Simulation summary

## CaIn5N2 (P-3m1)
r2SCAN+rVV10 results
volume per atom: 19.9 A^3/atom

## WTlKO4 (#2)
r²SCAN results
volume per atom: 19.1 A^3/atom

## LuRh2Sn (I4/mmm)
PBEsol results
volume per atom: 17.0 A^3/atom

## Co4Sr3Ge4 (#217)
r²SCAN results
volume per atom: 19.1 A^3/atom

## LaSBr (Pmn21)
PBE results
volume per atom: 30.3 A^3/atom

## GaInTeO6 (#149)
r²SCAN results
volume per atom: 11.4 A^3/atom

## lithium orthoniobate (Li3NbO4) (#217)
r2SCAN+rVV10 results
volume per atom: 9.2 A^3/atom
measured: volume 9.30 Å³/atom (295 K, diffraction)

## WCsO3F (#1)
r²SCAN results
volume per atom: 16.6 A^3/atom

## Ti3Al3Na4O12Cl (#218)
r²SCAN results
volume per atom: 16.9 A^3/atom

## Y2SBr2 (#166)
r2SCAN+rVV10 results
volume per atom: 26.0 A^3/atom

## Y5Ca3P4 (#123)
r²SCAN results
volume per atom: 29.5 A^3/atom

## cesium azide (CsN3) (#12)
r2SCAN+rVV10 results
volume per atom: 20.0 A^3/atom